{"formula": "Pb2GeSiO8", "sg": "P3m1", "xc": "DFT-PBEsol", "mean atomic volume [Å3/atom]": 24.6}
{"formula": "triclinic Ti2HfZrO8", "sg": "P-1", "case": "(001) plane strained biaxially by +2%", "xc": "DFT-PBE", "mean atomic volume [Å3/atom]": 12.1}
{"formula": "orthorhombic Pb2C", "sg": "Imma", "xc": "DFT (LDA)", "mean atomic volume [Å3/atom]": 22.7}
{"formula": "wurtzite indium nitride", "xc": "DFT-PBE", "mean atomic volume [Å3/atom]": 16.0, "experimental value": "volume 15.39 Å³/atom (diffraction)"}
{"formula": "VMoN2", "sg": "P-6m2", "xc": "DFT-PBE", "mean atomic volume [Å3/atom]": 9.4}
{"formula": "tetragonal TiZr2HfS8", "sg": "P-42m", "xc": "WC", "mean atomic volume [Å3/atom]": 19.5}
{"formula": "hexagonal TiSiC2", "sg": "P63mc", "xc": "DFT-PBEsol", "mean atomic volume [Å3/atom]": 11.6}
{"formula": "tetragonal MoSiC2", "sg": "P-4m2", "case": "(001) plane strained biaxially by +1%", "xc": "DFT-PBEsol", "mean atomic volume [Å3/atom]": 11.7}
{"formula": "monoclinic ordered Ga0.25Al0.75N", "sg": "Pm", "xc": "DFT (r2SCAN)", "mean atomic volume [Å3/atom]": 10.6}
{"formula": "hcp nickel", "sg": "P63/mmc", "xc": "DFT-PBEsol", "mean atomic volume [Å3/atom]": 10.4, "experimental value": "Ni (Fm-3m): volume 10.94 Å³/atom (293 K, diffraction)"}
{"formula": "Sn3C2Ge", "sg": "I-4m2", "case": "-2% uniaxial strain along [110]", "xc": "DFT-PBE", "mean atomic volume [Å3/atom]": 20.8}
{"formula": "rock-salt sodium fluoride", "sg": "Fm-3m", "case": "(001) plane strained biaxially by +2%", "xc": "MACE-MPA-0 (machine-learned potential)", "mean atomic volume [Å3/atom]": 13.7, "experimental value": "unstrained NaF (Fm-3m): volume 12.49 Å³/atom (341 K, diffraction)"}
{"formula": "alpha-germanium", "xc": "DFT (r2SCAN)", "mean atomic volume [Å3/atom]": 22.9, "experimental value": "volume 22.63 Å³/atom (diffraction)"}
{"formula": "t-zirconia", "case": "(100) plane strained biaxially by -3%", "xc": "PET-MAD-S 1.6 (machine-learned potential)", "mean atomic volume [Å3/atom]": 10.9, "experimental value": "unstrained ZrO2 (P42/nmc): volume 11.13 Å³/atom (diffraction)"}
{"formula": "CoNiSi4", "sg": "P4/mmm", "case": "-2.4% biaxial strain in the (001) plane", "xc": "MACE-MPA-0 (machine-learned potential)", "mean atomic volume [Å3/atom]": 12.9}
{"formula": "tetragonal FeCo2CSn", "sg": "P4/mmm", "xc": "MACE-MPA-0 (machine-learned potential)", "mean atomic volume [Å3/atom]": 11.2}
{"formula": "B2 ZrRu", "sg": "Pm-3m", "case": "at 4 GPa", "xc": "DFT-PBEsol", "mean atomic volume [Å3/atom]": 16.6, "experimental value": "ZrRu (Pm-3m) at ambient pressure: volume 17.21 Å³/atom (diffraction)"}
{"formula": "rhombohedral HgIr4Mn2Ge", "sg": "R-3m", "xc": "SevenNet-l3i5 (machine-learned potential)", "mean atomic volume [Å3/atom]": 14.8}
{"formula": "HfSSe", "sg": "P3m1", "case": "-1.2% biaxial strain in the (0001) plane", "xc": "MACE-MPA-0+D3(BJ) (machine-learned potential)", "mean atomic volume [Å3/atom]": 22.3}
{"formula": "tetragonal TiSnSr2O6", "sg": "P4/mmm", "xc": "DFT-PBEsol", "mean atomic volume [Å3/atom]": 12.7}
{"formula": "cubic FeNi4CuS8", "sg": "F-43m", "case": "+2% [111] uniaxial strain", "xc": "DFT-PBEsol", "mean atomic volume [Å3/atom]": 14.6}
{"formula": "CuO", "sg": "P63/mmc", "xc": "DFT (r2SCAN)", "mean atomic volume [Å3/atom]": 12.7, "experimental value": "CuO (C2/c): volume 10.13 Å³/atom (diffraction)"}
{"formula": "orthorhombic NiSm2PrO6", "sg": "Cmc21", "xc": "PBE+U", "mean atomic volume [Å3/atom]": 14.8}
{"formula": "hexagonal AlBN2", "sg": "P-6m2", "case": "at a pressure of 8 GPa", "xc": "PBE+D3(BJ)", "mean atomic volume [Å3/atom]": 10.3}